Calculated properties

Q: What does r2SCAN give for Ba3Al2O5Cl2 (I213)?
A: The valence-band separation E_v1 − E_v2 is 0.00 eV.

Q: What does r2SCAN give for Li6HfTi2N6 (P-3)?
A: The electron band mass is 1.00 mₑ.

Task: estimate the r2SCAN+U result for Cs3Cd2PuCl9 (P-3m1).
Answer: closest Cd–Cl contact distance 2.64 Å, closest Pu–Cl contact distance 2.78 Å and closest Cs–Cl contact distance 3.74 Å

Q: What does r2SCAN give for Zr4Co2In5 (P2/m)?
A: The elastic stiffness C46 is 2.1 GPa.

Task: estimate the r2SCAN result for Ti2PdAl (P4/mmm).
Answer: modulus of elasticity in shear 48.2 GPa, elastic modulus (E) 129 GPa, Poisson ratio 0.34, ρ 6.04 g/cc, K 138 GPa and elastic anisotropy (universal index) 4.5

Task: estimate the r2SCAN result for Ba2SrBiO6 (P-31c).
Answer: oxygen electric field gradient (V_zz) 6.62 ×10²¹ V/m², O quadrupolar asymmetry parameter η_Q 0.31, magnitude of e²qQ/h at the O site 4.10 MHz and highest zero-field quadrupole resonance frequency of the O nuclei 1.21 MHz

Q: What does r2SCAN+U give for NaV2O4 (C2/c)?
A: The closest V–O contact distance is 1.89 Å and the closest Na–O contact distance is 2.33 Å.

Task: estimate the HSE06 result for C14H6S4 (C2/c).
Answer: computed E_g 2.84 eV

Task: estimate the r2SCAN result for ScPdGa5 (P4/mmm).
Answer: modulus of elasticity in shear 39.1 GPa, elastic modulus (E) 103 GPa, Poisson ratio 0.32, ρ 6.91 g/cc, K 92.5 GPa and elastic anisotropy (universal index) 0.43

Task: estimate the r2SCAN result for Cs3RuF7 (P4/mbm).
Answer: ruthenium electric field gradient (V_zz) 25.6 ×10²¹ V/m², Ru quadrupolar asymmetry parameter η_Q 0.05, magnitude of e²qQ/h at the Ru site 285 MHz and highest zero-field quadrupole resonance frequency of the Ru nuclei 85.5 MHz

Q: What does r2SCAN give for MnNi2Cu (P4/mmm)?
A: The magnetic moment at the Mn site is 3.58 Bohr magnetons, the magnetic moment at the Ni site is 0.72 Bohr magnetons and the magnetic moment at the Cu site is -0.05 Bohr magnetons.

Task: estimate the r2SCAN result for MgGa3Sn (Pmmn).
Answer: colour parameter L* 92, CIELAB red-green coordinate a* -1, CIE 1976 b* coordinate -1 and CIELAB chroma 2

Task: estimate the r2SCAN result for NaLa3GeS7 (P63).
Answer: closest Ge–S contact distance 2.19 Å, closest Na–S contact distance 2.76 Å and closest La–S contact distance 2.93 Å

Task: estimate the r2SCAN result for Ru2TiGe (P4/mmm).
Answer: plasma frequency ω_p 1.25 eV, Fermi-surface rms average of v_F 4.33 ×10⁵ m/s, product of electrical resistivity ρ and carrier mean free path λ 152 ×10⁻¹⁶ Ω m², smallest intraband plasma frequency 1.15 eV, ħω_p (max) 1.30 eV and product of resistivity and electron mean free path along the most favourable axis 149 ×10⁻¹⁶ Ω m²

Q: What does r2SCAN give for Ta5CrMn4 (P4/mmm)?
A: The N(E_F) including spin-orbit coupling is 0.32 per eV per atom and the cohesive energy including spin-orbit coupling is 5.50 eV/atom.

Q: What does r2SCAN+U+rVV10 give for KBa2MnCl8 (P-1)?
A: The ⟨q_Bader⟩(K) is 0.89 e, the ⟨q_Bader⟩(Ba) is 1.62 e, the ⟨q_Bader⟩(Mn) is 1.59 e and the ⟨q_Bader⟩(Cl) is -0.71 e.

Task: estimate the r2SCAN+U+rVV10 result for CsMnICl2 (R-3m).
Answer: energy separation to the next valence band of the same spin 0.00 eV

Q: What does r2SCAN give for Mg4Ag3In (P4/mmm)?
A: The mean Mg Bader volume is 6.5 Å3, the mean Ag Bader volume is 30.6 Å3 and the mean In Bader volume is 34.4 Å3.

Q: What does r2SCAN+rVV10 give for C9H16B9NO (P-1)?
A: The mean atomic volume is 8.8 Å³/atom.

Task: estimate the r2SCAN result for Pd8Pt2Sn (C2/m).
Answer: tin electric field gradient (V_zz) -1.68 ×10²¹ V/m² and Sn quadrupolar asymmetry parameter η_Q 0.46

Task: estimate the r2SCAN result for CeAc2CuS5 (Cmc21).
Answer: net spin moment 0.11 μ_B/atom

Task: estimate the r2SCAN result for W3CrB4 (Imm2).
Answer: elastic stiffness C11 554 GPa, elastic stiffness C12 192 GPa, elastic stiffness C13 219 GPa, elastic stiffness C22 581 GPa, elastic stiffness C23 188 GPa and elastic stiffness C33 599 GPa

Task: estimate the r2SCAN+rVV10 result for NdTmH2Br4 (P-6m2).
Answer: mean atomic volume 22.6 Å³/atom

Q: What does r2SCAN give for NbNiB3 (Cmcm)?
A: The Re(ε) at 633 nm is 4.5 and the ε_2 at 633 nm is 24.

Task: estimate the r2SCAN result for Mg2NiIn (P63/mmc).
Answer: enthalpy of formation -0.17 eV/atom

Q: What does r2SCAN give for Mg2Ir2Si (C2/c)?
A: The average interband contribution to Im(ε) in the 800–2500 nm range is 37.

Q: What does r2SCAN+U give for NpPuO4 (R-3m)?
A: The VBM offset between the two spin channels is 1.64 eV and the conduction band edge splitting ΔE_c between spin channels is 0.89 eV.

Q: What does r2SCAN give for Y9Mg4Ir (P63/mmc)?
A: The net μ_spin (SOC) is 1.03 μB per formula unit.

Q: What does r2SCAN give for omega-zirconium (P6/mmm)?
A: The mean atomic volume is 23.1 Å³/atom.
When Zr (Im-3m) is measured, the volume is 23.72 Å³/atom (diffraction).

Q: What does r2SCAN give for SrAgGa6 (P4/mmm)?
A: The strontium electric field gradient (V_zz) is 0.52 ×10²¹ V/m², the Sr quadrupolar asymmetry parameter η_Q is 0.00, the magnitude of e²qQ/h at the Sr site is 3.86 MHz, the highest zero-field quadrupole resonance frequency of the Sr nuclei is 0.644 MHz, the silver electric field gradient (V_zz) is 3.27 ×10²¹ V/m² and the Ag quadrupolar asymmetry parameter η_Q is 0.00.

Q: What does r2SCAN give for LiSrBS3 (Pnma)?
A: The B_0 is 38 GPa.

Q: What does r2SCAN+rVV10 give for YIn2Bi (P4/mmm)?
A: The density of states at the Fermi level is 0.43 per eV per atom.